Calculations on ordered GeSe<sub>0.5</sub>Te<sub>0.5</sub> in R3m with r2SCAN0 yield a calculated min. direct gap of 2.026 eV. With WC, we obtain for Ir<sub>2</sub>CuZn<sub>4</sub> in Cmmm a density of electronic states g(E) within roughly 0.2 eV on either side of the Fermi level of 0.251 states/eV per atom. Calculations on Li<sub>2</sub>HfIn<sub>3</sub> in P4/mmm with PET-OMAD-S (machine-learned potential) yield a highest zone-center phonon frequency of the computed cell of 344.6 1/cm. Calculations on ordered AlAs<sub>0.5</sub>Sb<sub>0.5</sub> in P3m1 with HSE06 yield an average volume per atom of 26.0 Å^3/atom. With MACE-MPA-0 (machine-learned potential), we obtain for Zn3Pt6CoNi2 in C2/m a modulus of rigidity (Hill average) of 75.20 GPa, an E<sub>VRH</sub> of 200.1 GPa, a polycrystalline Poisson's ratio ν (Hill average) of 0.330, a v<sub>L</sub> (polycrystal) of 4.407 km s⁻¹, a polycrystalline shear wave velocity of 2.218 km s⁻¹ and an elastic Debye temperature θ<sub>D</sub> of 307.5 K. With r2SCAN, we obtain for barium indium oxide (Ba<sub>2</sub>In<sub>2</sub>O<sub>5</sub>) in Ima2 a unit-cell parameter a of 16.71 Å, a b-axis lattice constant of 6.135 Å, a c-axis lattice parameter of 5.983 Å, a volumetric mass density of 6.329 g cm⁻³, an average nearest-neighbor distance of 2.215 Å and a minimum first-shell coordination distance d<sub>min</sub> of In of 2.042 Å. In the lab, it shows a = 16.754, b = 6.105, c = 5.973 Å (diffraction, on the paper's own axes). Calculations on ditin trioxide (Sn<sub>2</sub>O<sub>3</sub>) in R-3 with rVV10 yield a ΔE<sub>f</sub> of -1.60 eV atom⁻¹. With HSE06, we obtain for NaMgBN<sub>2</sub> in I-4m2 a calculated bandgap of 3.06 eV. Calculations on Sr<sub>2</sub>Ag<sub>2</sub>PAs in P-6m2 with HSE06 yield a ΔE<sub>f</sub> of -0.86 eV atom⁻¹. Calculations on MgSnTe2 in R-3m (at 0.5 GPa) with HSE12s yield an average volume per atom of 28.9 Å^3/atom. With rVV10, we obtain for HfSnS<sub>2</sub>Te<sub>2</sub> in P3m1 (+1% uniaxial strain along [11-20]) a density of electronic states g(E) within roughly 0.2 eV on either side of the Fermi level of 0.298 states/eV per atom, a strain-induced change in total energy of 0.405 meV atom⁻¹ and a stress along the uniaxial loading direction (positive for tension) of 0.473 GPa. With LC-ωPBE, we obtain for K<sub>2</sub>NaLiSe<sub>2</sub> in P-4m2 a calculated bandgap of 8.17 eV. With PBEsol, we obtain for Co<sub>7</sub>Al in Fm-3m an average volume per atom of 10.6 Å^3/atom. Calculations on InSn in P4/mmm (+2% uniaxial strain along [100]) with optB88-vdW yield a density of electronic states g(E) within roughly 0.2 eV on either side of the Fermi level of 0.551 states/eV per atom and a Fermi velocity averaged over the Fermi surface of 10.54 10⁵ m/s. Calculations on Al<sub>4</sub>P<sub>2</sub>AsSb in I-42m with PET-OMAD-S (machine-learned potential) yield a ΔE<sub>f</sub> of -0.39 eV atom⁻¹. Calculations on Lu<sub>3</sub>CuO<sub>6</sub> in P-1 with HSE12 yield a softest optical mode frequency at q = 0 (negative if unstable) of 90.08 1/cm. Calculations on Pb<sub>3</sub>Zn<sub>2</sub>Se<sub>5</sub> in R3m with MS-PBEl (remark: doubtful: it includes the strain energy of another functional's geometry) yield a ΔE<sub>f</sub> of -0.48 eV atom⁻¹. With HSE12, we obtain for rhombohedral potassium metaniobate a softest optical mode frequency at q = 0 (negative if unstable) of 186.9 1/cm. With LAK, we obtain for Cu<sub>2</sub>CdGeS<sub>2</sub>Te<sub>2</sub> in Fmm2 (remark: doubtful: it includes the strain energy of another functional's geometry) a ΔE<sub>f</sub> of -0.37 eV atom⁻¹. Calculations on Ba3Sr in P-6m2 with LDA yield a density of electronic states g(E) within roughly 0.2 eV on either side of the Fermi level of 1.435 states/eV per atom. With SevenNet-0 (machine-learned potential), we obtain for Cd2Sn3O8 in C2/m an average volume per atom of 14.2 Å^3/atom. Calculations on Ti<sub>2</sub>NiPt in P4mm with PBEsol yield a c<sub>13</sub> of 135.5 GPa, a c<sub>33</sub> of 264.6 GPa, a c<sub>44</sub> of 79.08 GPa and a polycrystalline Poisson's ratio ν (Hill average) of 0.350. With PET-OMAD-S (machine-learned potential), we obtain for δ′-NbN in P63/mmc (at 10 GPa) (remark: without LO-TO splitting) a highest phonon wavenumber at q = 0 (without LO–TO splitting) of 696 1/cm. Calculations on Rb2AuI in R-3m with PBEsol yield a c<sub>33</sub> of 14.37 GPa, a c<sub>44</sub> of 9.02 GPa, a polycrystalline Poisson's ratio ν (Hill average) of 0.299, a v<sub>L</sub> (polycrystal) of 1.963 km s⁻¹, a polycrystalline shear wave velocity of 1.052 km s⁻¹ and an elastic Debye temperature θ<sub>D</sub> of 98.58 K.